{"formula": "LaB₆", "sg": "Pm-3m", "measured": "formation enthalpy -400.4 kJ/mol (298 K, solution calorimetry in Pt)", "xc": "PBE0", "ΔEf [eV per atom]": -0.60}
{"formula": "Zn₂MoO₄(SeO₃)", "sg": "P2₁", "xc": "PBE+U", "cell parameter a [angstrom]": 5.188, "unit-cell parameter b [angstrom]": 8.765, "unit-cell edge length c [angstrom]": 7.403, "∠(a, c) [deg]": 98.40}
{"formula": "hcp Dy", "sg": "P6₃/mmc", "measured": "bulk modulus 40.5 GPa (α, hcp, 300 K)", "xc": "r²SCAN+D3", "bulk modulus [GPa]": 43}
{"formula": "sillenite-type Bi₁₂GeO₂₀", "measured": "C44 25.5 GPa (single crystal, constant electric field)", "xc": "vdW-DF3-opt2", "elastic tensor component C33 [GPa]": 125, "elastic tensor component C44 [GPa]": 26.6, "elastic tensor component C66 [GPa]": 26.6}
{"formula": "rhombohedral Sb2Te3", "sg": "R-3m", "xc": "revPBE", "remark": "it relaxed far from the starting structure; from a calculation that gave no moduli", "elastic tensor component C11 [GPa]": 40.9, "elastic tensor component C12 [GPa]": 9.1, "elastic tensor component C13 [GPa]": 0.0, "elastic tensor component C33 [GPa]": 0.2, "elastic tensor component C44 [GPa]": 0.0, "elastic tensor component C66 [GPa]": 15.9}
{"formula": "chalcopyrite ZnGeAs₂", "sg": "I-42d", "xc": "r²SCAN+D3", "elastic tensor component C33 [GPa]": 113, "elastic tensor component C44 [GPa]": 58.5, "elastic tensor component C66 [GPa]": 57.4}
{"formula": "Li2In2SiSe6", "sg": "Cc", "measured": "band gap 2.54 eV (powder)", "xc": "HSE06+D3", "calculated Eg^dir [eV]": 2.43}
{"formula": "delafossite CuGaO₂", "sg": "R-3m", "xc": "optB86b-vdW", "ΔEf [eV per atom]": -1.44}
{"formula": "Ti₃SiC₂", "sg": "P6₃/mmc", "measured": "longitudinal speed of sound 9.19 km/s (at room temperature, by resonant ultrasound spectroscopy, on a polycrystal), transverse speed of sound 5570 m/s (312 MAX phase), Debye temperature 663 K (312 MAX phase, calorimetric)", "xc": "LAK", "longitudinal wave velocity vl [km s⁻¹]": 9.45, "transverse speed of sound [km s⁻¹]": 5.82, "Debye temperature [K]": 831}
{"formula": "cubic RuSe₂", "measured": "formation enthalpy -170.55 kJ/mol", "xc": "vdW-DF2", "ΔEf [eV per atom]": -0.32}
{"formula": "TbMnO3", "sg": "Pnma", "xc": "HSE06+D3", "remark": "the highest polar mode's", "long-wavelength transverse optical (TO) phonon frequency [cm⁻¹]": 613}
{"formula": "zinc-blende ZnS", "sg": "F-43m", "measured": "band gap 3.68 eV (zinc blende, direct, bulk)", "xc": "hybrid DFT (HSE06)", "calculated E_gap [eV]": 3.28}
{"formula": "LiEuPSe₄", "sg": "Ama2", "measured": "a = 10.559, b = 10.415, c = 6.492 Å (crystal structure refinement, on the paper's own axes)", "xc": "vdW-DF-cx", "cell parameter a [angstrom]": 9.709, "unit-cell parameter b [angstrom]": 9.765, "unit-cell edge length c [angstrom]": 7.220}
{"formula": "defect chalcopyrite ZnIn₂Te₄", "xc": "revPBE+D3", "mean atomic volume [Å^3/atom]": 32.3}
{"formula": "KEuPSe₄", "sg": "P2₁/m", "measured": "a = 6.847, b = 6.952, c = 9.044 Å (crystal structure refinement, on the paper's own axes)", "xc": "vdW-DF2", "cell parameter a [angstrom]": 7.166, "unit-cell parameter b [angstrom]": 7.136, "unit-cell edge length c [angstrom]": 9.108, "∠(a, c) [deg]": 107.02}
{"formula": "CeB₆", "sg": "Pm-3m", "measured": "formation enthalpy -351.6 kJ/mol (298 K)", "xc": "BLYP", "ΔEf [eV per atom]": -0.54}
{"formula": "Tl₂CeP₂S₇", "sg": "P2₁/c", "case": "lattice parameters and atomic positions from r2SCAN+rVV10", "xc": "B3LYP", "calculated E_gap [eV]": 3.52}
{"formula": "orthorhombic CuGeO₃", "sg": "Pmma", "xc": "RPBE", "remark": "it relaxed far from the starting structure", "local spin moment on Cu [μ_B]": 0.56}
{"formula": "BaHgSe₂", "sg": "Pmc2₁", "measured": "band gap 1.56 eV (optical diffuse reflectance spectroscopy)", "xc": "B3LYP", "calculated Eg^dir [eV]": 1.98}
{"formula": "rock-salt AgF", "sg": "Fm-3m", "case": "structure relaxed at the r²SCAN level", "measured": "band gap 2.8 eV", "xc": "HISS", "calculated E_gap [eV]": 2.28}
{"formula": "B2 RuGa", "sg": "Pm-3m", "measured": "a = 3.01 Å (diffraction)", "xc": "DFT (PBE)", "cell parameter a [angstrom]": 3.029}
{"formula": "TaCl4", "sg": "C2/m", "measured": "volume 24.57 Å³/atom (diffraction)", "xc": "PET-OMat (a learned potential that was trained on PBE), at its own relaxed structure and not DFT's", "mean atomic volume [Å^3/atom]": 30.1}
{"formula": "AlB2-type ZrB₂", "measured": "C33 436.1 GPa (single crystal, 300 K), C44 247.5 GPa (single crystal, 300 K), C66 255.4 GPa (single crystal, 300 K, rectangular parallelepiped resonance)", "xc": "HSE06+D3", "elastic tensor component C33 [GPa]": 501, "elastic tensor component C44 [GPa]": 300, "elastic tensor component C66 [GPa]": 298}
{"formula": "rock-salt RbI", "measured": "Debye temperature 103 K (0 K)", "xc": "B3LYP", "Debye temperature [K]": 107}
{"formula": "A15 V3Si", "sg": "Pm-3n", "xc": "r²SCAN+D3", "net spin moment [Bohr magnetons per atom]": 0.19}
{"formula": "Pb4FeSb6S14", "sg": "P21/c", "measured": "volume 24.27 Å³/atom (296 K, diffraction)", "xc": "r²SCAN+rVV10", "mean atomic volume [Å^3/atom]": 24.2}
{"formula": "tolbachite (CuCl₂)", "measured": "ordered moment 0.5 μB (monoclinic layered, for Cu, 2 K, neutron powder diffraction)", "xc": "vdW-DF-cx", "local spin moment on Cu [μ_B]": 0.46}
{"formula": "BiCuOSe", "sg": "P4/nmm", "xc": "AM05", "elastic tensor component C33 [GPa]": 96.9, "elastic tensor component C44 [GPa]": 31.3, "elastic tensor component C66 [GPa]": 44.9}
{"formula": "millerite (NiS)", "sg": "R3m", "measured": "formation enthalpy -82 kJ/mol, or -0.425 eV/atom (millerite, 298.15 K)", "xc": "vdW-DF2", "ΔEf [eV per atom]": -0.34}
{"formula": "RbCuZrSe₃", "sg": "Cmcm", "xc": "HSE06+D3", "mean atomic volume [Å^3/atom]": 23.6}
{"formula": "K₃SmAs₂S₈", "sg": "C2/c", "measured": "volume 27.49 Å³/atom (220 K, diffraction)", "xc": "DFT (r2SCAN)", "mean atomic volume [Å^3/atom]": 28.2}
{"formula": "rock-salt CsH", "measured": "bulk modulus 8 GPa (NaCl structure)", "xc": "HSEsol", "bulk modulus [GPa]": 10}